formula & symmetry & case & theory & remark & result & lab value \\
\hline
tetragonal WSiC$_{2}$ & P$\bar{4}$m2, No. 115 & - & PET-MAD-S 1.6 (machine-learned potential) & - & stiffness matrix element C44 59.39 GPa; isotropic Poisson ratio (VRH) 0.350; polycrystalline longitudinal sound velocity 6.182 km/s; transverse sound velocity v$_{t}$ of the polycrystalline aggregate 2.972 km/s; Debye temperature Θ$_{D}$ from the average sound velocity 439.5 K & - \\
cubic NbMo & Pm$\bar{3}$m, No. 221 & - & MS2 & - & stiffness matrix element C44 66.79 GPa; isotropic Poisson ratio (VRH) 0.330; polycrystalline longitudinal sound velocity 5.995 km/s; transverse sound velocity v$_{t}$ of the polycrystalline aggregate 3.017 km/s; Debye temperature Θ$_{D}$ from the average sound velocity 395.7 K & Nb0.5Mo0.5 (alloy, bcc, Im-3m): Debye temperature = 380 K (calorimetric) \\
trigonal PbSiCSn & P3m1, No. 156 & - & PET-MAD-S 1.6 (machine-learned potential) & - & stiffness matrix element C44 14.59 GPa & - \\
rock-salt TiN & Fm$\bar{3}$m, No. 225 & - & DFT-PBEsol & - & stiffness matrix element C44 165.1 GPa; isotropic Poisson ratio (VRH) 0.234; polycrystalline longitudinal sound velocity 10.14 km/s; transverse sound velocity v$_{t}$ of the polycrystalline aggregate 5.979 km/s; Debye temperature Θ$_{D}$ from the average sound velocity 937.0 K & C44 = 163 GPa (cubic), Poisson's ratio = 0.25, longitudinal speed of sound = 9.4 km/s (Brillouin scattering), transverse speed of sound = 5.72 km/s (Brillouin scattering), Debye temperature = 636 K (B1, calorimetric, computed per mole of metal atoms, not per mole of all atoms, low-temperature specific heat) \\
CN4Nb4W & P3m1 & - & PET-OMat-S (machine-learned potential) & - & stiffness matrix element C44 173.6 GPa; isotropic Poisson ratio (VRH) 0.245; polycrystalline longitudinal sound velocity 7.812 km/s; transverse sound velocity v$_{t}$ of the polycrystalline aggregate 4.542 km/s; Debye temperature Θ$_{D}$ from the average sound velocity 673.0 K & - \\
rhombohedral MgInAlO$_{4}$ & R3m, No. 160 & - & MACE-MPA-0 (machine-learned potential) & - & stiffness matrix element C44 72.90 GPa; isotropic Poisson ratio (VRH) 0.311; polycrystalline longitudinal sound velocity 7.163 km/s; transverse sound velocity v$_{t}$ of the polycrystalline aggregate 3.752 km/s; Debye temperature Θ$_{D}$ from the average sound velocity 553.0 K & - \\
ZrTa3Si4C8 & I-4m2 & - & PET-OMAD-S (machine-learned potential) & - & stiffness matrix element C44 52.13 GPa & - \\
tetragonal MnCo$_{7}$ & P4/mmm, No. 123 & - & PET-OMat-S (machine-learned potential) & - & stiffness matrix element C44 119.0 GPa & - \\
hexagonal ZrSiC$_{2}$ & P6$_{3}$mc, No. 186 & - & PET-OMat-S (machine-learned potential) & - & stiffness matrix element C44 36.22 GPa & - \\
trigonal Co$_{7}$Ir$_{3}$ & P3m1, No. 156 & - & PET-OMat-S (machine-learned potential) & - & stiffness matrix element C44 91.34 GPa & - \\
tetragonal MnFe$_{6}$Pt$_{2}$Co & P4mm, No. 99 & - & PET-OMat-S (machine-learned potential) & - & stiffness matrix element C44 106.9 GPa; isotropic Poisson ratio (VRH) 0.315; polycrystalline longitudinal sound velocity 4.977 km/s; transverse sound velocity v$_{t}$ of the polycrystalline aggregate 2.586 km/s; Debye temperature Θ$_{D}$ from the average sound velocity 372.1 K & - \\
tetragonal ordered Sn$_{0.2}$Si$_{0.8}$C & I$\bar{4}$m2, No. 119 & - & PET-MAD-S 1.6 (machine-learned potential) & - & stiffness matrix element C44 188.2 GPa; isotropic Poisson ratio (VRH) 0.191; empirically estimated Vickers hardness 22.83 GPa; polycrystalline longitudinal sound velocity 9.651 km/s; transverse sound velocity v$_{t}$ of the polycrystalline aggregate 5.968 km/s; Debye temperature Θ$_{D}$ from the average sound velocity 871.0 K & - \\
rhombohedral Ru$_{4}$PbSi$_{3}$ & R3, No. 146 & - & DFT-PBEsol & doubtful & stiffness matrix element C44 91.24 GPa; isotropic Poisson ratio (VRH) 0.311; polycrystalline longitudinal sound velocity 5.516 km/s; transverse sound velocity v$_{t}$ of the polycrystalline aggregate 2.890 km/s; Debye temperature Θ$_{D}$ from the average sound velocity 395.7 K & - \\
Zn2Ga3AlO8 & R-3m & - & SevenNet-0 (machine-learned potential) & - & stiffness matrix element C44 60.17 GPa; isotropic Poisson ratio (VRH) 0.320; polycrystalline longitudinal sound velocity 6.857 km/s; transverse sound velocity v$_{t}$ of the polycrystalline aggregate 3.531 km/s; Debye temperature Θ$_{D}$ from the average sound velocity 536.9 K & - \\
tetragonal SrCaTiSnO$_{6}$ & P4mm, No. 99 & - & rigid-ion Morse (force field) & - & stiffness matrix element C44 98.14 GPa & - \\
rhombohedral NiClI & R3m, No. 160 & - & PET-OMat-S+D3(BJ) (machine-learned potential) & - & stiffness matrix element C44 11.98 GPa & - \\
trigonal NbSiC$_{2}$ & P3m1, No. 156 & - & SevenNet-0 (machine-learned potential) & - & stiffness matrix element C44 45.04 GPa; isotropic Poisson ratio (VRH) 0.366; polycrystalline longitudinal sound velocity 7.946 km/s; transverse sound velocity v$_{t}$ of the polycrystalline aggregate 3.655 km/s; Debye temperature Θ$_{D}$ from the average sound velocity 530.9 K & - \\
wurtzite GaAs & - & - & MACE-MPA-0 (machine-learned potential) & - & stiffness matrix element C44 25.79 GPa; isotropic Poisson ratio (VRH) 0.292; empirically estimated Vickers hardness 4.794 GPa; polycrystalline longitudinal sound velocity 4.621 km/s; transverse sound velocity v$_{t}$ of the polycrystalline aggregate 2.503 km/s; Debye temperature Θ$_{D}$ from the average sound velocity 289.5 K & GaAs (F-43m): Poisson's ratio = 0.24, Knoop hardness = 7.5 GPa, longitudinal speed of sound = 5.24 km/s, transverse speed of sound = 3.35 km/s (single crystal, 300 K, piezoelectrically active shear mode); GaAs (zincblende, F-43m): Debye temperature = 340 K \\
trigonal ordered In$_{0.5}$Ga$_{0.25}$Al$_{0.25}$Sb & P3m1, No. 156 & - & MACE-MPA-0 (machine-learned potential) & - & stiffness matrix element C44 18.89 GPa; isotropic Poisson ratio (VRH) 0.297; empirically estimated Vickers hardness 3.148 GPa; polycrystalline longitudinal sound velocity 3.749 km/s; transverse sound velocity v$_{t}$ of the polycrystalline aggregate 2.014 km/s; Debye temperature Θ$_{D}$ from the average sound velocity 209.1 K & - \\
B2 MgAu & Pm-3m & - & DFT-PBE & - & stiffness matrix element C44 49.61 GPa & - \\
rhombohedral ZnSiSb$_{2}$ & R3m, No. 160 & - & PET-OMAD-S (machine-learned potential) & - & stiffness matrix element C44 20.82 GPa & - \\
cubic W & Im$\bar{3}$m, No. 229 & - & WC & - & stiffness matrix element C44 148.7 GPa; isotropic Poisson ratio (VRH) 0.292; polycrystalline longitudinal sound velocity 5.221 km/s; transverse sound velocity v$_{t}$ of the polycrystalline aggregate 2.829 km/s; Debye temperature Θ$_{D}$ from the average sound velocity 374.6 K & C44 = 160.83 GPa (cubic, single crystal, 297 K), Poisson's ratio = 0.28 (wire), longitudinal speed of sound = 5.41 km/s (bulk (plate) velocity, drawn), transverse speed of sound = 2890 m/s (298 K, annealed), Debye temperature = 400 K (compiled low-temperature limit) \\
rhombohedral ordered MgTi$_{0.5}$Zr$_{0.5}$O$_{3}$ & R3, No. 146 & - & rigid-ion Morse (force field) & - & stiffness matrix element C44 53.71 GPa; isotropic Poisson ratio (VRH) 0.301; polycrystalline longitudinal sound velocity 7.715 km/s; transverse sound velocity v$_{t}$ of the polycrystalline aggregate 4.114 km/s; Debye temperature Θ$_{D}$ from the average sound velocity 610.9 K & - \\
rhombohedral CrFe$_{3}$ & R$\bar{3}$m, No. 166 & - & PET-OMat-S (machine-learned potential) & not the ground state & stiffness matrix element C44 70.23 GPa; isotropic Poisson ratio (VRH) 0.227; polycrystalline longitudinal sound velocity 4.707 km/s; transverse sound velocity v$_{t}$ of the polycrystalline aggregate 2.798 km/s; Debye temperature Θ$_{D}$ from the average sound velocity 417.6 K & - \\
trigonal ordered W$_{0.5}$Mo$_{0.5}$Se$_{1.75}$Te$_{0.25}$ & P3m1, No. 156 & - & PET-MAD-S 1.6+D3(BJ) (machine-learned potential) & - & stiffness matrix element C44 7.98 GPa; isotropic Poisson ratio (VRH) 0.231 & - \\
rhombohedral TaSi$_{4}$C$_{5}$ & R3m, No. 160 & - & PET-OMAD-S (machine-learned potential) & - & stiffness matrix element C44 48.84 GPa & - \\
purple plague (AuAl$_{2}$) & Fm$\bar{3}$m, No. 225 & same cell size and shape as AuGa$_{2}$ & DFT (LDA) & - & stiffness matrix element C44 52.94 GPa; isotropic Poisson ratio (VRH) 0.315; polycrystalline longitudinal sound velocity 4.590 km/s; transverse sound velocity v$_{t}$ of the polycrystalline aggregate 2.385 km/s; Debye temperature Θ$_{D}$ from the average sound velocity 300.8 K & unstrained AuAl2 (CaF2 type, Fm-3m): Debye temperature = 297 K (calorimetric, from 1.4-4.2 K heat capacity, low-temperature calorimetry) \\
rhombohedral RuPdSi$_{4}$ & R$\bar{3}$m, No. 166 & - & PET-OMat-S (machine-learned potential) & - & stiffness matrix element C44 20.55 GPa & - \\
TiMoN & R3m & - & SevenNet-0 (machine-learned potential) & - & stiffness matrix element C44 90.46 GPa; isotropic Poisson ratio (VRH) 0.307; polycrystalline longitudinal sound velocity 7.458 km/s; transverse sound velocity v$_{t}$ of the polycrystalline aggregate 3.937 km/s; Debye temperature Θ$_{D}$ from the average sound velocity 576.9 K & - \\
MoSiC2 & P3m1 & - & PET-MAD-S 1.6 (machine-learned potential) & - & stiffness matrix element C44 37.61 GPa; isotropic Poisson ratio (VRH) 0.333; polycrystalline longitudinal sound velocity 7.816 km/s; transverse sound velocity v$_{t}$ of the polycrystalline aggregate 3.915 km/s; Debye temperature Θ$_{D}$ from the average sound velocity 579.5 K & - \\
hexagonal ordered Ta$_{0.5}$Nb$_{0.5}$C & P$\bar{6}$, No. 174 & - & SevenNet-0 (machine-learned potential) & - & stiffness matrix element C44 95.24 GPa & - \\
PbSb2S2Te2 & R-3m & - & rVV10 & - & stiffness matrix element C44 23.03 GPa; isotropic Poisson ratio (VRH) 0.261 & - \\